Simulation summary

crystal & symmetry & method & remark & result & expt. \\
\hline
chalcopyrite BeGeAs$_2$ & - & HSE06 hybrid DFT & - & calculated E$_g$ (direct) 1.69 eV; D$_{calc}$ 4.87 g/cm3; energy above the lowest-energy combination of other phases -63 meV per atom & - \\
rhombohedral InAsTe$_3$ & R3m & HSE06 hybrid DFT & - & calculated E$_g$ (direct) 1.11 eV; calculated band gap in the presence of spin-orbit coupling 0.24 eV & - \\
CaSnO3 & R-3 & HSE06 hybrid DFT & - & calculated E$_g$ (direct) 5.08 eV; calculated band gap in the presence of spin-orbit coupling 4.80 eV & band gap = 4.4 eV (powder, optical absorption) \\
tetragonal Hf$_3$TiO$_8$ & I$\bar{4}$2m & HSE06 hybrid DFT & - & calculated E$_g$ (direct) 5.32 eV & - \\
triclinic PuPS$_4$ & P$\bar{1}$ & HSE06 hybrid DFT & - & calculated E$_g$ (direct) 2.73 eV & - \\
orthorhombic CsTmSiS4 & P212121 & HSE06 hybrid DFT & 4f levels left out & calculated E$_g$ (direct) 4.09 eV; calculated band gap in the presence of spin-orbit coupling 4.03 eV & - \\
monoclinic ZnBe$_2$Se$_3$ & Cc & HSE06 hybrid DFT & - & calculated E$_g$ (direct) 3.81 eV; calculated band gap in the presence of spin-orbit coupling 3.37 eV & - \\
NaSnO(AsO4) & C2/c & HSE06 hybrid DFT & - & calculated E$_g$ (direct) 4.20 eV; calculated band gap in the presence of spin-orbit coupling 4.18 eV; D$_{calc}$ 4.79 g/cm3; energy above the lowest-energy combination of other phases -16 meV per atom & - \\
tetragonal K$_4$ThO$_4$ & P$\bar{4}$2$_1$c & HSE06 hybrid DFT & - & calculated E$_g$ (direct) 3.74 eV; calculated band gap in the presence of spin-orbit coupling 3.57 eV & - \\
monoclinic MgInF$_5$ & C2/c & HSE06 hybrid DFT & - & calculated E$_g$ (direct) 7.07 eV & - \\
orthorhombic SnTa$_2$O$_6$ & Pnma & HSE06 hybrid DFT & - & calculated E$_g$ (direct) 3.10 eV & - \\
monoclinic SiTe$_3$ & P2$_1$/c & HSE06 hybrid DFT & - & calculated E$_g$ (direct) 1.70 eV; calculated band gap in the presence of spin-orbit coupling 1.63 eV & - \\
triclinic Ca$_{12}$RuV$_7$O$_{32}$ & P1 & HSE06 hybrid DFT & - & calculated E$_g$ (direct) 2.33 eV & - \\
Cu3VSe3S & R3m & HSE06 hybrid DFT & - & calculated E$_g$ (direct) 2.09 eV; calculated band gap in the presence of spin-orbit coupling 1.70 eV & - \\
Ag2NiF4 & P21/c & HSE06 hybrid DFT & - & calculated E$_g$ (direct) 2.81 eV; calculated band gap in the presence of spin-orbit coupling 2.59 eV & - \\
tetragonal CuZn$_2$GaSe$_4$ & I$\bar{4}$ & HSE06 hybrid DFT & - & calculated E$_g$ (direct) 1.64 eV; calculated band gap in the presence of spin-orbit coupling 1.55 eV; D$_{calc}$ 5.32 g/cm3; energy above the lowest-energy combination of other phases 6 meV per atom & - \\
tetragonal SrAl$_2$Te$_4$ & P4/nbm & HSE06 hybrid DFT & - & calculated E$_g$ (direct) 2.16 eV; calculated band gap in the presence of spin-orbit coupling 1.93 eV & - \\
tetragonal AgAlSnS$_4$ & P4$_3$22 & HSE06 hybrid DFT & - & calculated E$_g$ (direct) 1.84 eV; calculated band gap in the presence of spin-orbit coupling 1.81 eV & - \\
orthorhombic BaSrI$_4$ & Imma & HSE06 hybrid DFT & - & calculated E$_g$ (direct) 4.73 eV; calculated band gap in the presence of spin-orbit coupling 4.45 eV & - \\
tetragonal BaCrO$_4$ & I4$_1$/a & HSE06 hybrid DFT & - & calculated E$_g$ (direct) 4.12 eV; calculated band gap in the presence of spin-orbit coupling 4.06 eV & BaCrO4 (Pnma): optical gap = 2.63 eV (at an unstated temperature), band gap = 2.63 eV \\
NaBa3BiO6 & R-3c & HSE06 hybrid DFT & - & calculated E$_g$ (direct) 3.68 eV; calculated band gap in the presence of spin-orbit coupling 3.53 eV & - \\
monoclinic V$_2$WO$_8$ & Cm & HSE06 hybrid DFT & - & calculated E$_g$ (direct) 3.01 eV; calculated band gap in the presence of spin-orbit coupling 2.67 eV & - \\
Ag2InBS4 & I-4 & HSE06 hybrid DFT & - & calculated E$_g$ (direct) 2.43 eV & - \\
tetragonal LiGa$_3$As$_2$Te$_2$ & P$\bar{4}$m2 & HSE06 hybrid DFT & - & calculated E$_g$ (direct) 1.40 eV & - \\
orthorhombic Na$_5$YO$_4$ & Pbca & HSE06 hybrid DFT & - & calculated E$_g$ (direct) 3.93 eV & - \\
PbTi2O6 & Pbcn & HSE06 hybrid DFT & - & calculated E$_g$ (direct) 3.44 eV; calculated band gap in the presence of spin-orbit coupling 3.37 eV & - \\
cubic InAl$_3$P$_4$ & P$\bar{4}$3m & r2SCANh & - & calculated E$_g$ (direct) 2.52 eV; calculated band gap in the presence of spin-orbit coupling 2.48 eV; D$_{calc}$ 3.07 g/cm3; energy above the lowest-energy combination of other phases 12 meV per atom & - \\
Cs2HfAs2O8 & Pnma & HSE06 hybrid DFT & - & calculated E$_g$ (direct) 5.33 eV & - \\
rock-salt BaTe & Fm$\bar{3}$m & HSE06 hybrid DFT & - & calculated E$_g$ (direct) 2.71 eV; calculated band gap in the presence of spin-orbit coupling 2.01 eV & - \\
monoclinic HgCdO$_2$ & C2/m & HSE06 hybrid DFT & - & calculated E$_g$ (direct) 1.99 eV & - \\
Rb3Sb2Cl9 & Pnma & HSE06 hybrid DFT & - & calculated E$_g$ (direct) 3.05 eV & - \\
LiBeP & P4/nmm & HSE06 hybrid DFT & - & calculated E$_g$ (direct) 2.23 eV & - \\